Computed values

| compound | space group | system | expt. | functional | remark | volume [Å3/atom] |
|---|---|---|---|---|---|---|
| Mo5B2Si | I4/mcm | - | volume = 12.46 Å³/atom (diffraction) | DFT-PBEsol | - | 12.4 |
| Fe3MnN | Pm-3m | under uniaxial strain of -1% in the [110] direction | - | DFT-PBEsol | - | 10.5 |
| alpha-Si3N4 | P31c | +1% biaxial strain in the (0001) plane | unstrained Si3N4 (P31c): volume = 10.49 Å³/atom (diffraction) | SevenNet-l3i5 (machine-learned potential) | - | 10.8 |
| antiperovskite PbCa3O | Pm-3m | 2 GPa | PbCa3O (Pm-3m) at ambient pressure: volume = 22.77 Å³/atom (diffraction) | DFT-PBE | - | 22.4 |
| ordered Ga0.5Al0.5As | P1 | Cm ordered phase | - | DFT-r2SCAN | - | 22.8 |
| MgAg | R-3m | - | MgAg (Pm-3m): volume = 16.85 Å³/atom (diffraction) | EAM (force field) | doubtful: it relaxed to a cell whose proportions differ from the given one's by over 8% | 19.5 |
| La2ScLuO6 | Pm | - | - | DFT-PBE | - | 14.8 |
| NiMn3As8 | P2/m | - | - | DFT-PBE | - | 15.9 |
| Mn3CdTe4 | P-3m1 | - | - | DFT-PBE | - | 24.9 |
| ScTlRb2Cl6 | Fm-3m | - | - | PET-OMAD-S (machine-learned potential) | - | 32.2 |
| Al3Ta2C4 | P63/mmc | -2% isotropic strain within the (11-20) plane | - | MACE-MPA-0 (machine-learned potential) | - | 11.0 |
| Pb3S2Se | I4/mmm | - | - | PET-OMAD-S (machine-learned potential) | - | 26.6 |
| Na2TeO | P31m | - | - | DFT-PBE | - | 24.1 |
| GeBiSbTe4 | R3m | -0.5% biaxial strain in the (0001) plane | - | rev-vdW-DF2 | - | 31.7 |
| AlCuTe2 | Amm2 | - | - | DFT (LDA) | - | 23.7 |
| WNbAl6 | P4/mmm | - | - | PET-OMat-S (machine-learned potential) | - | 15.6 |
| WMoO6 | P4cc | +1% biaxial strain in the (110) plane | - | PET-OMat-S (machine-learned potential) | - | 14.5 |
| AlGa2N3 | I-4m2 | - | - | DFT-r2SCAN | - | 11.3 |
| Ti | Fm-3m | - | Ti (P63/mmc): volume = 17.66 Å³/atom (diffraction) | DFT-PBEsol | - | 16.7 |
| Sn2AsBr | Amm2 | 0.5 GPa | - | DFT (LDA) | - | 25.2 |
| ordered AlSb0.75As0.25 | P-43m | - | - | DFT-PBEsol | - | 27.6 |
| ordered Ge0.25Si0.75 | P2/m | - | - | GFN1-xTB (tight binding) | - | 22.5 |
| Tl2V3Sc3C2 | P-4m2 | +0.5% isotropic strain within the (110) plane | - | PET-OMat-S (machine-learned potential) | - | 16.3 |
| InCdScO4 | R3m | 7.5 GPa | - | DFT-PBEsol | - | 13.0 |